Calculated properties

Compound & Space group & Functional & Density of states within about 0.2 eV of the Fermi energy [states/eV per atom] & Spin polarisation near the Fermi level [%] & Maximum local spin moment [μB] & lab value \\
\hline
Mn2AlB2 MAB phase & Cmmm & v2-sregTM & 0.444 & 9.70 & 0.336 & ordered moment 0.71 μB (for Mn, 1.6 K, neutron powder diffraction) \\